Calculations on ScNiB4 [Pbam] with r2SCAN yield a mean atomic volume of 8.7 Å³ per atom. Calculations on Ni2AlP [P2_1/c] with r2SCAN yield a ρ of 5.97 g/cm3, a formation energy with respect to competing phases of 48 meV per atom, a cohesive energy (E_coh) of 4.63 eV per atom and a N(EF) of 0.28 per eV per atom. Calculations on a WSi2N4(0001) slab [R3m] with r2SCAN+rVV10 yield a γ_surf of 0.21 J m-2. With r2SCAN, against HSE06's band edges, we obtain for a Cl(i) center in fergusonite yttrium orthoniobate [C2/c] a donor depth below Ec of 3.17 eV, a trap depth of the deepest defect level, relative to the nearest band edge of 2.07 eV and a defect acceptor level above the valence band edge of 2.07 eV. Calculations on Zn2Ni(BF4)2F6 [R-3] with r2SCAN+rVV10 yield a shear modulus μ of 25 GPa and a modulus of elasticity in tension of 61 GPa. Calculations on Ta4Rh9Pt7 [Pm] with r2SCAN yield a shear modulus μ of 113 GPa and a modulus of elasticity in tension of 298 GPa. Calculations on Li8Ba3Ca3Si4N12 [P2] with DD-r2SCANH with spin-orbit coupling yield a DD-r²SCANH direct–fundamental gap difference Eg,dir − Eg of 0.07 eV. Calculations on MoCoB4 [Pmma] with r2SCAN yield a net spin moment of 0.00 Bohr magnetons per atom. Calculations on PdTa4S8 [P6_3/mmc] with r2SCAN yield a mean atomic volume of 18.5 Å³ per atom. With PBEsol, we obtain for C49 titanium disilicide [Cmcm] a bulk modulus B0 of 142 GPa. In the lab, TiSi2 (Fddd) shows a bulk modulus of 148.9 GPa (single crystal, Hill average of Nakamura's measured elastic constants). With r2SCAN, we obtain for Lu2Cr3O12 [Pbcn] a net spin moment of 0.00 Bohr magnetons per atom. With r2SCAN, we obtain for LiB3N [P-3m1] a ρ of 2.25 g/cm3, a formation energy with respect to competing phases of 264 meV per atom and a cohesive energy (E_coh) of 5.43 eV per atom.